Pt2Si [I4/mmm], (112) surface plane, axes: 4.0 × 4.0 × 6.0 Å by rev-vdW-DF2 (remark: not checked against measurements) => work function 5.45 eV; vs observed: Pt2Si (I4/mmm): work function 5.17 eV (photoemission in ultrahigh vacuum)
Cu(100) with 25% of its top-layer atoms replaced by Ta by GGA-PBEsol (remark: the added element's arrangement is assumed) => work function 4.33 eV
PdAl [P213], (210) surface, outer planes as cut: AlPd/AlPd/Pd/Al at depths of 0.0/1.5/1.7/1.8 Å by optB88-vdW//rev-vdW-DF2 (remark: not checked against measurements) => work function 4.45 eV
NbAl3 [I4/mmm], (110) surface, outer planes as cut: Al2/AlNb/Al2/AlNb at depths of 0.0/1.4/2.7/4.1 Å, axes: 3.8 × 3.8 × 8.6 Å by rev-vdW-DF2 (remark: not checked against measurements) => work function 4.06 eV